{"compound": "Ga2 Zr1", "space_group": "No. 65", "method": "PBEsol", "ρ(300 K) [μΩ-cm]": 19.8}
{"compound": "GaTh2N2", "space_group": "P4/nmm", "method": "r2SCAN+rVV10", "formation energy from the elements [eV/atom]": -1.37}
{"compound": "S1 Se1 Sn2", "space_group": "No. 26", "method": "r²SCAN", "maximum eigenvalue of the hole effective-mass tensor [m_0]": 1.32, "splitting between the top two valence bands at the VBM [eV]": 0.55, "minimum interband spacing to the next-higher band over near-edge electron states [eV]": 0.60, "smallest energy separation to the next band among states near the valence band maximum [eV]": 0.21, "r2SCAN-calculated average conduction-band effective mass parallel to the layers [m_0]": 0.18}
{"compound": "Ba2 I2 O1", "space_group": "No. 84", "method": "r²SCAN", "net magnetization [μB per atom]": 0.00}
{"compound": "SrTh2N2F4", "space_group": "P-3m1", "method": "r²SCAN", "remark": "without LO-TO splitting", "ω_max(Γ) [cm^-1]": 604}
{"compound": "Co4 Ge3 La1 P9", "space_group": "No. 146", "method": "r²SCAN", "mean atomic volume [Å³/atom]": 14.6}
{"compound": "Cl4 Cs3 Tl1", "space_group": "No. 160", "method": "r²SCAN", "net magnetization [μB per atom]": 0.00}
{"compound": "Al1 Re1 Si1", "space_group": "No. 107", "method": "r2SCAN, at 300 K with vibrations", "mean atomic volume at T = 300 K (r²SCAN, lattice vibrations included) [Å³/atom]": 13.57}
{"compound": "AgInTe2", "space_group": "P-4m2", "method": "HSE06", "mean atomic volume [Å³/atom]": 34.1, "measured": "AgInTe2 (I-42d): volume = 33.02 Å³/atom (diffraction)"}
{"compound": "As1 Cd1 Sc1 Se1", "space_group": "No. 156", "method": "HSE06+D3", "theoretical bandgap [eV]": 1.19}
{"compound": "triclinic RbNbO3", "method": "r²SCAN", "net magnetization [μB per atom]": 0.00}
{"compound": "Ca2Rh3Ir", "space_group": "R-3m", "method": "r2SCAN+rVV10", "mean atomic volume [Å³/atom]": 17.4}
{"compound": "Be1 K1 Li1 O2", "space_group": "No. 15", "method": "r²SCAN", "net magnetization [μB per atom]": 0.00}
{"compound": "Br3 K1 Li2", "space_group": "No. 36", "method": "r²SCAN", "remark": "without LO-TO splitting", "ω_max(Γ) [cm^-1]": 348}
{"compound": "Al1 Ge1 Mg1", "space_group": "No. 129", "method": "r²SCAN", "formation energy from the elements [eV/atom]": 0.00}
{"compound": "B4 Cr1 Th1", "space_group": "No. 55", "method": "r²SCAN", "largest site-resolved magnetic moment [μ_B]": 1.46, "saturation magnetic polarisation J_s [T]": 0.00, "magnitude of the spin polarization at the Fermi level [%]": 0.0, "energy gain of the FM state over the most stable alternative spin configuration [meV per magnetic atom]": -10}